compound, space group, case, experimental value, method, remark, result
ZrNi2Si2, I4/mmm, "V substituting for Si, 1 in 10", -, HSE06, -, substitution energy 3.1 eV
Ga₂Al₃BN₆, "R3, #146", "point defect Vac_{B}⁰, supercell of 48 atoms", -, HSE06, -, calculated widest gap near the Fermi level 2.747 eV; calculated gap between filled and empty levels 1.171 eV; net spin moment of the cell 3 μB; largest spin moment on one atom 0.563 μB
Ta3NbAs2P2, Cm, -, -, BLYP, doubtful: it includes the strain energy of another functional's geometry, energy of mixing from Nb2AsP and Ta2AsP in the Cm structure 1.163 meV/atom
Rb₂SrSn₂Se₄, "C2/m, #12", "(010) surface, 6.3-Å-thick slab", -, HISS, -, ionization energy 5.1 eV
FeSb₄, "C2, #5", "point defect Ru_{Fe}, 1 of 6 replaced", -, HSE06, -, substitution energy -2.0 eV
W2GeSi3, P21/m, -, -, HSE03+SOC, -, calculated band gap 0.0 eV
TaPt₂Si₃, "Pmc2₁, #26", "(010) surface, 9.3-Å-thick slab", -, r2SCAN, -, mean distance to the nearest neighbour 2.441 Å; distance between the film's outermost nuclei 7.864 Å; shortest distance between two atoms 2.370 Å
MgY2Pd3Al4, P-4m2, "Cu substituting for Pd (8-fold site), 1 in 12", -, r2SCAN, -, density of states within about 0.4 eV of the Fermi level 0.548 states/eV per atom
TaWMo₄Al₂, "R3̄m, #166", "point defect Zr_{Ta}, 1 of 4 replaced", -, r2SCAN+SOC, -, density of states within about 0.4 eV of the Fermi level 0.903 states/eV per atom
Sc₂Te₃, "R3̄, #148", -, -, PBEsol, -, bulk modulus 38 GPa
Ti₃VC₂P₂, "P3m1, #156", "(112̄0) surface, 7.8-Å-thick slab", -, MGGAC, -, density of states within about 0.2 eV of the Fermi level 0.410 states/eV per atom
SC16 GaAs, -, "point defect Sb_{Ga}, 1 of 32 replaced", -, r2SCAN, -, calculated gap between filled and empty levels 0.170 eV
Sm-type Li, -, -, -, BLYP, -, density of states within about 0.2 eV of the Fermi level 0.497 states/eV per atom; mean Fermi velocity 7.655 10⁵ m/s
CsLiFeS₂, "Cmme, #67", "point defect P_{S}, 1 of 12 replaced", -, N12, "doubtful: the moment doesn't fit the electron count, so bands are partly filled on this k-mesh", calculated gap between filled and empty levels 0.000 eV
InSn₂Sb, "I4̄2d, #122", "(110) surface, 9.3-Å-thick slab", -, mBEEF, -, calculated band gap 0.0 eV
B2 CoFe, "Pm3̄m, #221", "point defect In_{Co}, 1 of 16 replaced", -, r2SCAN, -, lattice constant a 2.863 Å; mean distance from the doped site to its 8 nearest neighbours 2.586 Å; change in volume per atom 2.694 %
NiC₂N₂S₂, "C2/m, #12", -, "volume 15.96 Å³/atom (2 K, diffraction)", r2SCAN+rVV10, -, volume 16 Å³ per atom
cubic BaNbO₃, -, "point defect Y_{Ba}, 1 of 8 replaced", -, r2SCAN, doubtful, substitution energy 1.7 eV
MgHg₂SeTe₂, "Cm, #8", -, -, HISS+SOC, -, calculated smallest direct gap 0.890 eV; hole mass (harmonic mean over directions) 0.164 m_e
Cd₄ZnS₅, "Imm2, #44", -, -, r2SCAN, -, volume 24 Å³ per atom
tetragonal SrHfO₃, "I4/mcm, #140", "point defect Y_{Hf}, 1 of 6 replaced", -, WC, doubtful: it includes the strain energy of another functional's geometry, substitution energy 3.4 eV
Sr₂CrNbO₆, "C2/m, #12", "point defect F_{O} (5-fold site), 1 of 18 replaced", -, r2SCAN, not the ground state, substitution energy 0.4 eV
Sr₂AuIn₃, "Cm, #8", -, -, r2SCAN, -, lattice constant a 11.60 Å; lattice constant b 4.910 Å; lattice constant c 7.951 Å; density 7.047 g/cm³; mean distance to the nearest neighbour 3.034 Å; β of the conventional cell 131.8 °
ilmenite-type ZnSnO₃, -, "(101̄1) surface, 4.4-Å-thick slab", "bulk ZnSnO3 (R-3): optical gap 3.7 eV (at an unstated temperature, by optical absorption)", HISS, -, calculated smallest direct gap 4.127 eV